Q: What does LDA give for an atomically thin sheet of rhombohedral CeZrO₂S₂ (R3m, #160) (thickness 1 layer) (remark: doubtful)?
A: The EA is 6.54 eV.

Task: estimate the HSE result for a neutral vacancy on the Ti sublattice in orthorhombic hafnium titanate (P2₁2₁2, #18) (24 atoms/cell).
Answer: theoretical maximum gap around the Fermi energy 1.953 eV, theoretical electronic gap between occupied and empty levels 0.472 eV, net spin magnetisation per cell 4 μ_B and largest on-site spin moment 0.705 μ_B
Experiment gives HfTiO4 (orthorhombic, Pbcn) an optical gap of 3.42 eV (film, as deposited, indirect allowed transition, XPS Hf:Ti 0.48:0.52, optical absorption).

Task: estimate the GGA-PBEsol result for the (110) surface of CsCl-type CsBr (Pm-3m) (12.0 Å film).
Answer: average nearest-neighbor distance 3.625 Å, separation of the film's two opposite outermost atomic planes 8.934 Å and minimum atomic pair distance r_min 3.614 Å

Q: What does GGA-PBEsol give for Se substituting for P in Al3PSb2 (I-4m2) (1 in 5)?
A: The a is 4.243 Å, the lattice parameter c is 17.57 Å, the ⟨dNN⟩ (dopant site, 4-fold coordination) is 2.612 Å and the relative change in volume per atom is 1.109 %.

Q: What does GGA-PBEsol give for the anatase-type zirconium dioxide (110) surface (7.1 Å thin film)?
A: The theoretical direct band gap is 3.266 eV.
In the lab, bulk ZrO2 (monoclinic, P21/c) shows a smallest direct gap of 5.3 eV (electron energy loss spectroscopy).

Q: What does GGA-PBE give for the hcp zinc (101̄0) surface (9.1 Å thin film)?
A: The electronic DOS in a window of about ±0.4 eV centered on the Fermi energy is 0.319 states/eV per atom.

Task: estimate the RPBE result for a sheet of NbSnS4.
Answer: electron work function 5.62 eV

Task: estimate the GGA-PBE result for the tetragonal HfWTe₈ (100) surface (P422, #89) (6.6 Å thin film).
Answer: surface energy σ 0.13 J/m2

Task: estimate the GGA-PBEsol result for a neutral vacancy on the N sublattice (next to 3 Nb and 3 V) in orthorhombic Nb₂V₂CN₃ (Imm2, #44) (32 atoms/cell) (remark: doubtful).
Answer: electronic DOS in a window of about ±0.4 eV centered on the Fermi energy 0.441 states/eV per atom

Task: estimate the GGA-PBE result for ST12 carbon.
Answer: volume 5.6 Å³/atom
Experimentally, C (Fd-3m) has a volume of 5.67 Å³/atom (diffraction).

Task: estimate the HSE result for the monoclinic AgAlSSe (010) surface (Cc, #9) (4.1 Å thin film).
Answer: theoretical band gap Eg 3.55 eV

Q: What does GGA-PBE give for a neutral vacancy on the C sublattice (site 3 of 4) in rhombohedral SnSi₅C₆ (R3, #146) (24 atoms/cell)?
A: The average outward breathing displacement of the defect's nearest neighbours is 0.012 Å and the greatest distance moved by any host atom is 0.037 Å.

Task: estimate the LDA result for orthorhombic MoCr₂Ge₆ (C222, #21).
Answer: volume 13.6 Å³/atom

Task: estimate the LDA result for N substituting for O (site 3 of 3) in RuIr3O8 (C2/m) (12.5% N).
Answer: electronic DOS in a window of about ±0.4 eV centered on the Fermi energy 0.424 states/eV per atom

Task: estimate the PET-OMat-S (machine-learned potential) result for a substitutional Sn impurity at the As site in monoclinic K₂GeAs₂ (C2/c, #15) (sublattice concentration 1/12).
Answer: ΔE_sub 1.03 eV

Task: estimate the GGA-PBE result for a film, in (001) orientation, of hafnia (thickness ~13 Å, Se replacing the outermost O atoms).
Answer: average nearest-neighbor distance 2.131 Å, distance between the outermost atomic planes 13.70 Å and distance from a substituted site to the nearest host atom in the film 2.533 Å